Simulation summary

At the r²SCAN level, a W dopant on an In site (W_In) in chalcopyrite CuInSe2 in I-42d, No. 122 (substituted fraction x = 1/10) shows a cell parameter a of 5.781 Å, a lattice parameter c of 11.67 Å, a ⟨d_NN⟩ (dopant site, 4-fold coordination) of 2.438 Å and a volume change per atom of -0.752 %. At the r²SCAN level, an In dopant on a Si site (In_Si) in ilmenite-type ZnSiO3 (substituted fraction x = 1/8) shows a cell parameter a of 4.832 Å, a lattice parameter c of 13.80 Å, a ⟨d_NN⟩ (dopant site, 6-fold coordination) of 2.101 Å and a volume change per atom of 3.759 %. At the r²SCAN level, a Hf dopant on a Ti site (Hf_Ti) (site 3 of 5) in Ti5V3Al2N6 (titanium vanadium aluminum nitride) in P3m1, No. 156 (with 20% hafnium) shows a cell parameter a of 2.984 Å, a lattice parameter c of 23.12 Å, a ⟨d_NN⟩ (dopant site, 3-fold coordination) of 2.212 Å and a volume change per atom of 2.693 %. According to r²SCAN, Ba2PdO3 (barium palladium oxide) in Immm, No. 71 has a cell parameter a of 3.844 Å, a unit-cell parameter b of 4.104 Å, a lattice parameter c of 13.31 Å, a calculated density of 6.784 g/cm3, a mean nearest-neighbour distance of 2.258 Å and a shortest nearest-neighbor distance of 2.052 Å. When it is measured, a = 3.836, b = 4.08, c = 13.335 Å (diffraction, on the paper's own axes). According to r²SCAN, a Zn dopant on an Al site (Zn_Al) in YAlO3 perovskite (substituted fraction x = 1/8) has a cell parameter a of 5.396 Å, a unit-cell parameter b of 7.389 Å, a lattice parameter c of 5.190 Å, a ⟨d_NN⟩ (dopant site, 6-fold coordination) of 2.013 Å and a volume change per atom of 1.659 %. At the r²SCAN level, the Sr-Au-Al compound Sr2AuAl in R3m, No. 160 shows a cell parameter a of 4.518 Å, a lattice parameter c of 24.40 Å, a calculated density of 4.610 g/cm3, a mean nearest-neighbour distance of 2.978 Å and a shortest nearest-neighbor distance of 2.608 Å. According to rev-vdW-DF2, a Br dopant on a Se site (Br_Se) (site 1 of 5) in ordered Hf0.75Zr0.25S0.75Se1.25 in P1, No. 1 (substituted fraction x = 1/10) has a cell parameter a of 3.689 Å, a unit-cell parameter b of 6.384 Å, a lattice parameter c of 12.70 Å, a ⟨d_NN⟩ (dopant site, 3-fold coordination) of 2.784 Å and a volume change per atom of -0.230 %. At the r²SCAN level, HgAl2S4 in I-4 shows a cell parameter a of 5.581 Å and a lattice parameter c of 10.23 Å. As measured, it has a = 5.488, c = 10.26 Å. According to r²SCAN, a Na dopant on a Ni site (Na_Ni) (14-fold site) in Ti-Ni compound Ti3Ni4 in R-3, No. 148 (substituted fraction x = 1/16) has a cell parameter a of 11.21 Å, a lattice parameter c of 5.099 Å, a ⟨d_NN⟩ (dopant site, 14-fold coordination) of 2.831 Å and a volume change per atom of 2.823 %. According to GGA-PBEsol, Ni substituting for Ta in M-type GdTaO4 in C2/c (1 in 4) has a cell parameter a of 6.866 Å, a unit-cell parameter b of 10.92 Å, a lattice parameter c of 4.983 Å, a ⟨d_NN⟩ (dopant site, 4-fold coordination) of 1.835 Å and a volume change per atom of -2.326 %. At the HSE level, a Te dopant on an I site (Te_I) (site 1 of 2) in Na2SrSnI6 (sodium strontium tin iodide) in R3, No. 146 (substituted fraction x = 1/18) shows a cell parameter a of 8.125 Å, a lattice parameter c of 21.97 Å, a ⟨d_NN⟩ (dopant site, 4-fold coordination) of 3.144 Å and a volume change per atom of -0.728 %. At the r²SCAN level, a Pb dopant on a Sb site (Pb_Sb) in RhSbSe in P213, No. 198 (substituted fraction x = 1/16) shows a cell parameter a of 6.231 Å, a ⟨d_NN⟩ (dopant site, 4-fold coordination) of 2.709 Å and a volume change per atom of 0.354 %.